First-principles data

We ran DFT (r2SCAN) on tetragonal SrLaRh2N2 in P-4m2 and found that its unit-cell parameter a is 3.796 Å, its unit-cell edge length c is 7.613 Å, its ρ_calc is 6.968 g/cc and its nearest-neighbor distance averaged over all atoms is 2.162 Å.
We ran DFT (r2SCAN) on diamond cubic Sn and found that its unit-cell parameter a is 6.566 Å, its ρ_calc is 5.570 g/cc, its nearest-neighbor distance averaged over all atoms is 2.843 Å, its shortest Sn–X distance (X in the first shell) is 2.843 Å and its d_max from Sn to its first coordination shell is 2.843 Å. As measured, it has a = 6.5 Å (α (gray tin), diamond, 286 K) and a density of 5.7 g/cm³ (less dense allotrope).
We ran DFT (r2SCAN) on WMoPt2 in Cmmm and found that its unit-cell parameter a is 5.426 Å, its b-axis length is 8.272 Å, its unit-cell edge length c is 2.712 Å, its ρ_calc is 18.28 g/cc and its nearest-neighbor distance averaged over all atoms is 2.712 Å.
We ran DFT (r2SCAN) on triclinic Bi4O7 in P-1 ((100) biaxial strain, ε = -3%) and found that its unit-cell parameter a is 6.873 Å, its b-axis length is 6.796 Å, its unit-cell edge length c is 7.583 Å, its ρ_calc is 9.525 g/cc, its nearest-neighbor distance averaged over all atoms is 2.132 Å and its shortest Bi–X distance (X in the first shell) is 2.073 Å. In experiments on Bi4O7 (P-1), a = 6.725, b = 6.995, c = 7.796 Å (295 K, synchrotron and neutron powder diffraction, on the paper's own axes).
We ran DFT (r2SCAN) on orthorhombic La2Sc in Cmcm and found that its unit-cell parameter a is 11.33 Å, its b-axis length is 6.191 Å, its unit-cell edge length c is 5.684 Å, its ρ_calc is 5.378 g/cc and its nearest-neighbor distance averaged over all atoms is 3.404 Å.
We ran DFT (r2SCAN) on orthorhombic TiNiGe in Pnma and found that its unit-cell parameter a is 6.232 Å, its b-axis length is 3.724 Å, its unit-cell edge length c is 7.098 Å, its ρ_calc is 7.225 g/cc and its nearest-neighbor distance averaged over all atoms is 2.437 Å. Experiment gives it a = 6.244, b = 3.747, c = 7.147 Å (powder, experimental cell quoted from ICSD 53862, on the paper's own axes) and a density of 7.11 g/cm³ (NiTiSi type, 293 K, X-ray density, X-ray diffraction).
We ran hybrid DFT (HSE06) on tetragonal K2MgSnTe4 in I-42m and found that its unit-cell parameter a is 8.749 Å, its unit-cell edge length c is 7.323 Å, its ρ_calc is 4.335 g/cc and its nearest-neighbor distance averaged over all atoms is 2.999 Å.
When Pb2Se3S in Fmm2 is calculated with DFT-PBEsol, the unit-cell parameter a is 7.658 Å, the b-axis length is 8.904 Å, the unit-cell edge length c is 8.930 Å, the ρ_calc is 7.454 g/cc and the nearest-neighbor distance averaged over all atoms is 2.577 Å.